First-principles data

[PET-OMat-S+D3(BJ) (machine-learned potential)] Bi2Te3 (bismuth telluride) (space group R-3m): atomic volume = 33.8 Å3/atom [experiment: volume = 33.95 Å³/atom (diffraction)]
[DFT-LDA] MoSeTe (space group R3m), 2D sheet, 2 layers: cleaving energy = 0.29 J m⁻²
[DFT (PBE)] GaAs (gallium arsenide): bulk modulus B_0 = 60 GPa [experiment: bulk modulus = 75.5 GPa (zincblende, 300 K)]
[PET-OMat-S+D3(BJ) (machine-learned potential)] YScAlInN4 (space group Pmm2): frequency of the highest optical mode at Γ in the computed cell = 655.7 cm^-1
[PW91] PdNiGeSi(100) slab (space group Pmn21), 7.0 Å film: DOS within ~0.2 eV of E_F = 0.387 states/eV per atom
[LDA+SOC] bcc indium(001) slab, 7.4 Å film (remark: doubtful: it includes the strain energy of another functional's geometry): specific surface energy = 0.53 J m⁻² [experiment: In (I4/mmm): mean surface energy = 0.63 J/m² (generally measured just below melting point)]
[DFT (PBEsol)] 1T-tantalum disulfide (space group P-3m1), 2D sheet, 1 layer: computed electronic band gap = 0.00 eV
[PBE+D3(BJ)] NbWTe4 (space group Pmn21): a-axis lattice constant = 3.496 Å, cell parameter along the b axis = 6.456 Å, length of lattice vector c = 13.12 Å, ρ = 8.827 g/cc, average distance from each atom to its closest neighbor = 2.752 Å, average interlayer spacing = 6.561 Å
[DFT (PBE)] Fe4Se3S, 2D sheet (remark: doubtful: it includes the strain energy of another functional's geometry): mixing energy relative to isostructural FeS and FeSe sheets = -4.003 meV per atom
[DFT (r2SCAN)] Ni8TiGeSi6 (space group R3): DOS within ~0.4 eV of E_F = 0.433 states/eV per atom, energy of mixing ΔE_mix (reference states: Ni4GeSi3 and Ni4TiSi3, both in space group R3) = -24.61 meV per atom
[DFT-LDA] In2AlAs2Sb (space group Imm2), neutral Al vacancy, 30-atom cell (remark: doubtful: the moment doesn't fit the electron count, so bands are partly filled on this k-mesh): net spin magnetization integrated over the cell = 0.886 μ_B, maximum site-projected spin moment = 0.176 μ_B
[BLYP] α-zirconium (space group P63/mmc): DOS within ~0.4 eV of E_F = 1.255 states/eV per atom
[DFT (PBE)] 3R-silver aluminate: computed maximum gap around the Fermi energy = 1.436 eV, computed energy separation between the highest filled and lowest empty states = 1.436 eV [experiment: band gap = 3.2 eV (3-layer polytype, powder, diffuse reflectance)]
[DFT (PBEsol)] B20 osmium monosilicide: computed electronic band gap = 0.50 eV [experiment: band gap = 0.34 eV (cubic)]
[PBE+D3(BJ)] Y2C2IBr (space group Cm), 2D sheet, 1 layer: DOS within ~0.2 eV of E_F = 0.281 states/eV per atom
[PBE+D3(BJ)] Bi4SSe5 (space group C2/m): a-axis lattice constant = 19.01 Å, cell parameter along the b axis = 4.119 Å, length of lattice vector c = 7.134 Å, ρ = 7.567 g/cc, average distance from each atom to its closest neighbor = 2.888 Å, cell angle beta (conventional cell) = 97.20 degrees
[DFT (PBE)] Ag2CuSn(100) slab (space group Pmn21), 6.9 Å film (remark: doubtful: it includes the strain energy of another functional's geometry): specific surface energy = 0.72 J m⁻²
[DFT (r2SCAN)] HfZrS2Se2 (space group Cm), 2D sheet, 2 layers: directionally averaged hole effective mass (harmonic mean) = 0.232 m_e
[HSE06@PBE] PbSnI4 (space group P2/m), sheet, 3 layers: computed smallest valence-to-conduction band gap at the same k-point = 2.647 eV
[DFT (r2SCAN)] hydrophilite (calcium chloride): atomic volume = 28.1 Å3/atom [experiment: volume = 28.09 Å³/atom (diffraction)]
[DFT-LDA] rhombohedral antimony selenide, 2D sheet, 1 layer (remark: doubtful: it includes the strain energy of another functional's geometry): cleaving energy = 0.30 J m⁻²
[PBE+D4] HgZnS2 (space group P3m1), In_Hg center (site 1 of 2), 1 in 8 (remark: doubtful: it includes the strain energy of another functional's geometry): ΔE_sub = -0.52 eV
[WC] VNb2TaO8 (space group Cmm2), Va_Nb (q = 0) center (site 2 of 2), 24-atom cell, from the pure elements (remark: doubtful: it includes the strain energy of another functional's geometry): E_f = 3.36 eV
[DFT (r2SCAN)] La2Pd2Cd (space group P4/mbm), Pd_i (q = 0) center, 30-atom cell: DOS within ~0.4 eV of E_F = 0.571 states/eV per atom